Computed values

## orthorhombic Ge₂N₂O (space group Cmc2₁, orthorhombic)
GGA-PBE results
volume per atom: 14.3 A^3/atom
observed: volume 13.68 Å³/atom (diffraction)

## rhombohedral MgZnS₂ (space group R3m, rhombohedral)
r²SCAN results
volume per atom: 21.0 A^3/atom

## berndtite (SnS₂) (space group P3̄m1, trigonal)
PBE+D3(BJ) results
volume per atom: 22.6 A^3/atom

## orthorhombic WMo₄ (space group Fmmm, orthorhombic)
GGA-PBEsol results
volume per atom: 15.4 A^3/atom

## InGa2Al2As2P3 (space group Cm)
MACE-MPA-0 (machine-learned potential) results
volume per atom: 22.9 A^3/atom

## monoclinic Cu₂NI (space group C2, monoclinic)
GGA-PBEsol results
volume per atom: 19.3 A^3/atom

## YAlO3 (space group R-3c)
SevenNet-0 (machine-learned potential) results
volume per atom: 10.4 A^3/atom
observed: YAlO3 (P63/mmc): volume 12.34 Å³/atom (diffraction)

## monoclinic K₂HfF₆ (space group C2/c, monoclinic)
SevenNet-l3i5 (machine-learned potential) results
volume per atom: 15.0 A^3/atom

## cubic Ba (space group Im3̄m, cubic)
PBE+D4 results
volume per atom: 62.9 A^3/atom
observed: volume 63.44 Å³/atom (300 K, diffraction)

## zinc-blende GaSb (space group F4̄3m, cubic)
PET-MAD-S 1.6 (machine-learned potential) results
volume per atom: 28.9 A^3/atom

## trigonal HfWCN (space group P3m1, trigonal)
MACE-MPA-0 (machine-learned potential) results
volume per atom: 11.2 A^3/atom

## Sn2SeTe (space group R-3m)
GGA-PBEsol results
volume per atom: 28.6 A^3/atom